DFT results

At the r2SCAN level, RuRhGa₂ (space group Fm3̄m) shows a density of 10.61 g/cc, a formation energy ΔE_cp relative to the most competing phases of -16 meV per atom, an E_coh of 4.93 eV/atom and a density of states at the Fermi energy of 0.25 per eV per atom.
According to G0W0 with spin-orbit coupling, Cs₃TlF₆ (space group Fm3̄m) has a calculated bandgap energy of 7.1 eV.
According to r2SCAN+rVV10, Tl₂Ag₂ZrS₄ (space group C222) has an average volume per atom of 26 A^3/atom.
At the r2SCAN level, LiCoCl₃ (space group R3c) shows a maximal altermagnetic spin-splitting energy of 0.14 eV and a stabilization energy of the best altermagnetic state over the best non-altermagnetic state of 13.4 meV per magnetic atom.
According to r2SCANh, GeAsTe (space group R-3m) has an average volume per atom of 26 A^3/atom.
According to r2SCAN, YPd₂O₄ (space group I4₁/a) has a density of 7.35 g/cc, a formation energy ΔE_cp relative to the most competing phases of -20 meV per atom, an E_coh of 5.19 eV/atom and a density of states at the Fermi energy of 0.34 per eV per atom.
At the r2SCAN+D4 level, Zr₂TiO₃S₃ (space group P31m) shows a magnetic moment of 0.0 Bohr magnetons per atom.
At the r2SCAN level, HgHf(BO₃)₂ (space group R3̄) shows an average volume per atom of 11 A^3/atom.
According to HSE06, zinc gallate spinel has an average volume per atom of 10 A^3/atom.
At the derived from a Pourbaix diagram (r2SCAN+U, with tabulated energies of ions and oxides) level, O3-lithium cobalt oxide shows a max. ΔG_pbx per Co atom (pH 14, 0.6 to 1.5 V) of 0.32 eV.
According to PBE, Sr₃MoO₆ (space group P2₁/c) has a magnetic moment of 0.0 Bohr magnetons per atom.
At the HSEsol level, Rb₂CuAs (space group Cmcm) shows a calculated bandgap energy of 1.7 eV.
At the r2SCAN level, Chevrel-phase HgMo₆Se₈ shows an E_form of -0.5 eV/atom.
According to r2SCAN, NaNiFeO₃ (space group P2₁/m) has a calculated minimum direct band gap of 1.46 eV.
At the r2SCAN level, ZnPS₃ (space group I4₁) shows a density of 1.41 g/cc, a formation energy ΔE_cp relative to the most competing phases of 92 meV per atom and an E_coh of 3.19 eV/atom. Measurements on ZnPS3 (monoclinic, C2/m) find a density of 3.18 g/cm³.
According to r2SCAN, KNaFe₂AuO₃ (space group C2) has a density of 4.96 g/cc, a formation energy ΔE_cp relative to the most competing phases of 253 meV per atom, an E_coh of 4.07 eV/atom and a density of states at the Fermi energy of 0.20 per eV per atom.